Simulation summary

| Crystal | Symmetry | Case | Functional | Remark | Result | experiment |
|---|---|---|---|---|---|---|
| orthorhombic AgThCuS3 | Cmcm | - | r²SCAN | without LO-TO splitting | ω_max(Γ) 302 cm^-1 | - |
| CoRuGeSi | P4mm | -2% biaxial strain in the (110) plane | GGA-PBEsol | - | electronic DOS in a window of about ±0.2 eV centered on the Fermi energy 0.715 states/eV per atom; average Fermi velocity 2.340 10⁵ m/s; energy relative to the unstrained structure 14.99 meV/atom; mean biaxial stress (tension positive) -9.682 GPa | - |
| rhombohedral ordered CdSn0.5Ge0.5O3 | R3 | in the unit cell of Cu2SnGeO6 | r2SCAN0 | - | calculated smallest direct gap 4.710 eV | - |
| orthorhombic ordered HfSi0.5Ge0.5O4 | Pmmm | - | GGA-PBEsol | - | formation energy from the elements -2.8 eV/atom | - |
| cubic germanium(IV) oxide (GeO2) | Fm-3m | - | GGA-PBE | - | ΔE relative to the rutile structure 680.2 meV/atom | - |
| tetragonal RbCuMnN2 | P-4m2 | in the unit cell of RbCuTaN2 | GGA-PBE | - | magnetization M 0.6 μB per atom | - |
| CsCl-type CsAu | Pm-3m | +1.2% uniaxial strain along [001] | GGA-PBE | - | directionally averaged hole effective mass (harmonic mean) 0.235 m₀; energy relative to the unstrained structure 0.300 meV/atom; uniaxial stress σ (positive in tension) 0.192 GPa | - |
| tetragonal YTi2S4I | P4/mmm | - | GGA-PBEsol | - | unit-cell parameter a 4.657 angstrom; lattice parameter c 9.058 angstrom; density ρ 3.717 g/cm³; mean distance to the closest neighbouring atom 2.447 angstrom | - |
| PtSSe | - | atomically thin sheet, both in-plane lattice constants changed by +4.8% | HSE06@PBE | - | calculated Eg 1.7 eV | - |
| BaPdAgIn2 | I4mm | - | GGA-PBE | - | electronic DOS in a window of about ±0.2 eV centered on the Fermi energy 0.588 states/eV per atom | - |
| monoclinic ZrSi7C8 | Pm | - | GFN1-xTB (tight binding) | doubtful | directionally averaged hole effective mass (harmonic mean) 4.258 m₀ | - |
| orthorhombic In3P2As | Pmm2 | (001)-plane biaxial strain: -2% | PBE0 | - | calculated smallest direct gap 1.683 eV | - |
| orthorhombic Hf2RuTiO8 | C222 | - | GGA-PBEsol | - | electronic DOS in a window of about ±0.4 eV centered on the Fermi energy 0.289 states/eV per atom; spin polarization near the Fermi level -74.76 % | - |
| CdZnAl4O8 | Cm | - | GGA-PBEsol | - | minimum distance from Zn to its nearest neighbors 1.945 angstrom; largest Zn–ligand distance in the first coordination shell 1.991 angstrom | - |
| monoclinic Al4SnO8 | C2/m | (001)-plane biaxial strain: -1.5% | SevenNet-0 (machine-learned potential) | - | V/N 11 Å³ per atom | - |
| trigonal TiNb2MoN4 | P-3m1 | (0001)-plane biaxial strain: -1% | GGA-PBEsol | - | unit-cell parameter a 2.868 angstrom; lattice parameter c 11.25 angstrom; density ρ 7.997 g/cm³; mean distance to the closest neighbouring atom 2.166 angstrom; minimum distance from Nb to its nearest neighbors 2.184 angstrom; largest Nb–ligand distance in the first coordination shell 2.184 angstrom | - |
| Sb2Se2Te | R3m | +2% biaxial strain in the (0001) plane | PET-OMat-S+D3(BJ) (machine-learned potential) | without LO-TO splitting | ω_max(Γ) 178 cm^-1 | - |
| diindium trisulfide (In2S3) | - | atomically thin sheet | GGA-PBE | without LO-TO splitting | ω_max(Γ) 279 cm^-1 | - |
| trigonal ordered Sn0.5Ge0.5O2 | P321 | at 0.5 gigapascals | PET-OMAD-S (machine-learned potential) | - | V/N 20 Å³ per atom | - |
| pyrargyrite (Ag3SbS3) | R3c | at 2 GPa | r²SCAN | - | V/N 22 Å³ per atom | Ag3SbS3 (R3c) at ambient pressure: volume 21.91 Å³/atom (diffraction) |
| rock-salt lithium hydride | - | (001)-plane biaxial strain: -1% | mBJ | - | calculated smallest direct gap 4.739 eV | - |
| tetragonal CuZn2ScSe4 | I-42m | (001)-plane biaxial strain: -2% | optB86b-vdW | - | V/N 23 Å³ per atom | - |
| tetragonal Re2SeMoO12 | P4mm | - | GGA-PBEsol | without LO-TO splitting | ω_max(Γ) 1022 cm^-1 | - |
| monoclinic LuLaTa2O8 | P2 | - | GGA-PBE | - | conduction-band effective mass 1.84 m₀ | - |
| monoclinic Zn6WTeN8 | Pm | -1.2% [001] uniaxial strain | HSE06@PBE | - | calculated smallest direct gap 2.744 eV | - |
| γ-MoC | P-6m2 | -1% uniaxial strain along [0001] | r²SCAN | - | V/N 10 Å³ per atom | - |
| cubic calcium difluoride (CaF2) | Fm-3m | - | GGA-PBE | - | energy difference ΔE with respect to the Pnma phase -52.70 meV/atom | - |
| cubic strontium zirconium trioxide | Pm-3m | - | GGA-PBE | - | formation energy from the elements -3.3 eV/atom | SrZrO3 (Pnma): formation enthalpy -1767.3 kJ/mol (298 K) |
| TiCoSi | P-62m | +1% biaxial strain in the (0001) plane, other dimensions held | SevenNet-0 (machine-learned potential) | without LO-TO splitting | ω_max(Γ) 378 cm^-1 | - |
| orthorhombic WSnS4 | Pmn21 | - | rev-vdW-DF2 | - | V/N 22 Å³ per atom | - |
| rhombohedral Mo2RhNiAl4 | R-3m | at 4 gigapascals | GGA-PBE | - | electronic DOS in a window of about ±0.2 eV centered on the Fermi energy 1.084 states/eV per atom | - |
| H2ZnO2 | - | atomically thin sheet, both in-plane lattice constants changed by +1% | r²SCAN | - | VBM depth below vacuum 4.2 eV | - |